Simulation summary

In experiments on Si0.5Ge0.5 (diamond-type random alloy, Fd-3m), the highest zone-centre phonon is 490 cm⁻¹ (film, 300 K, Raman scattering). GFN1-xTB (tight binding) gives 2H-SiGe (-2% uniaxial strain along [1-100]) (remark: without LO-TO splitting) a highest zone-center phonon of 343 cm-1. PET-OMat-S (machine-learned potential) predicts that Hf2Nb (P-3m1) (remark: without LO-TO splitting) has a highest zone-center phonon of 188 cm-1. SevenNet-l3i5 (machine-learned potential) gives Cu3TlO2 (R-3m, #166) (remark: without LO-TO splitting) a highest zone-center phonon of 551 cm-1. When Cu2O (Pn-3m) is measured, the highest zone-centre phonon is 79 meV (Γ4- (Γ15-) mode). PET-OMAD-S (machine-learned potential) predicts that Cu2O (R-3m, #166) (remark: without LO-TO splitting) has a highest zone-center phonon of 705 cm-1. r2SCAN gives marcasite-type OsP2 (remark: without LO-TO splitting) a highest zone-center phonon of 538 cm-1. PBEsol gives Mo4ZrHf (F-43m, #216) (remark: without LO-TO splitting) a highest zone-center phonon of 338 cm-1. revPBE+D3(BJ) gives NaCl-type LaAs (-0.5% uniaxial strain along [111]) (remark: without LO-TO splitting) a highest zone-center phonon of 145 cm-1. PET-OMAD-S (machine-learned potential) gives GaCaGeH (P3m1, #156) (-1% biaxial strain in the (0001) plane) (remark: without LO-TO splitting) a highest zone-center phonon of 1173 cm-1. In the lab, InSe (P-6m2) shows a highest zone-centre phonon of 226 cm⁻¹ (Raman scattering). PET-OMAD-S+D3(BJ) (machine-learned potential) predicts that ε-InSe (remark: without LO-TO splitting) has a highest zone-center phonon of 229 cm-1. LDA predicts that CaFCl (P4/nmm, #129) (+1.5% biaxial strain in the (001) plane) (remark: without LO-TO splitting) has a highest zone-center phonon of 350 cm-1. PET-OMat-S (machine-learned potential) predicts that ZrHfAl4C5 (R3m, #160) (remark: without LO-TO splitting) has a highest zone-center phonon of 777 cm-1. rigid-ion Morse (force field) predicts that GeSi3O8 (C2/m) (-2.4% biaxial strain in the (001) plane) (remark: without LO-TO splitting) has a highest zone-center phonon of 1058 cm-1. PBE gives Be2CsBO3F2 (R32, #155) (remark: without LO-TO splitting) a highest zone-center phonon of 1260 cm-1. GFN1-xTB (tight binding) predicts that Al2InP2As (Imm2, #44) (remark: without LO-TO splitting) has a highest zone-center phonon of 410 cm-1. PET-OMat-S (machine-learned potential) gives PtPdSi2 (Pmn21) (remark: without LO-TO splitting) a highest zone-center phonon of 396 cm-1. PBEsol predicts that Ba2ZnN2 (I4/mmm) (remark: without LO-TO splitting) has a highest zone-center phonon of 644 cm-1.